cesium germanium iodide (CsGeI₃) (Amm2); G0W0 with spin-orbit coupling; calculated band gap 1.29 eV [observed: CsGeI3 (perovskite): band gap 1.6 eV]
KTi₂Ni₃Bi₃ (Imm2); DFT-HSE06; calculated band gap 0.43 eV
TiSnO₄ (Cmmm); DFT-HSE06; calculated band gap 3.54 eV
PtCuBe2 (Fm-3m); DFT-PBEsol; calculated band gap 0.00 eV
Sr2SnSe3 (P-3m1); DFT-HSE06; calculated band gap 1.93 eV
Cs₂LaAcO₄ (P3̄m1); DFT-HSE06; calculated band gap 4.12 eV
Pd₅GaAs (P4/mmm); DFT-r2SCAN; calculated band gap 0.00 eV
Na3BN2 (P42/mnm); DFT-HSE06; calculated band gap 2.62 eV
K2CuAuI4 (Fmm2); r2SCAN+rVV10; calculated band gap 2.42 eV
Ca₃Y₅As₄ (R3̄m), without spin polarization; DFT-r2SCAN; calculated band gap 0.00 eV
Tl₂MgS₂ (P3̄m1); DD-r2SCANH with spin-orbit coupling; calculated band gap 1.60 eV
MgGa₂Te₄ (I4̄); evGW0; calculated band gap 2.70 eV
LiSbS₂ (Cc); DFT-HSE06; calculated band gap 0.99 eV
Li3MgCd2P3 (Imm2); TASK; calculated band gap 2.40 eV
PdCl2 (Immm); DFT-HSE06; calculated band gap 2.02 eV
TiVB₂P (P3m1); DFT-r2SCAN; calculated band gap 0.00 eV
Sr₂P₂Se₆ (P2₁/c); DFT-r2SCAN; calculated band gap 2.61 eV
Zr₂S (P6₃/mmc); DFT-r2SCAN; calculated band gap 0.00 eV
wurtzite cadmium selenide; DFT-HSE06; calculated band gap 1.58 eV [observed: band gap 1.75 eV (298 K)]
cesium hafnium chloride (Cs₂HfCl₆) (P3̄m1); DFT-HSE06; calculated band gap 5.60 eV [observed: Cs2HfCl6 (Fm-3m): optical gap 5.6 eV (powder, photoluminescence excitation maximum of the intrinsic 375 nm emission)]
Li₇Ti₂Al₃ (P4mm); DFT-r2SCAN; calculated band gap 0.00 eV
sodium trifluorostannate (NaSnF₃) (P6₃mc); DD-r2SCANH with spin-orbit coupling; calculated band gap 7.45 eV
Mo2O6·H2O (P21); r2SCAN+rVV10; calculated band gap 3.25 eV
ZrPtSi (F-43m); DFT-r2SCAN; calculated band gap 1.50 eV
NaGa₅Ti₂O₁₂ (Pbam); DFT-r2SCAN; calculated band gap 3.31 eV
PbFCl-type zirconium oxysulfide; G0W0 with spin-orbit coupling; calculated band gap 1.81 eV
CsZrBrCl₆ (P1̄); an optimally tuned hybrid with spin-orbit coupling; calculated band gap 4.76 eV
CdBe₂Br₆ (Pmm2); DFT-HSE06; calculated band gap 3.88 eV
platinum(IV) iodide (PtI₄) (Cmmm); rev-vdW-DF2; calculated band gap 0.00 eV
ordered Rb₀.₅Li₀.₅Cl (P4/nmm); DFT-HSE06; calculated band gap 6.37 eV
LiVO3 (C2/m); DFT-HSE06; calculated band gap 4.05 eV [observed: LiVO3 (C2/c): band gap 3.1 eV (powder, 295 K, diffuse reflectance)]
K2NbO3(OH) (P1); DD-r2SCANH with spin-orbit coupling; calculated band gap 4.59 eV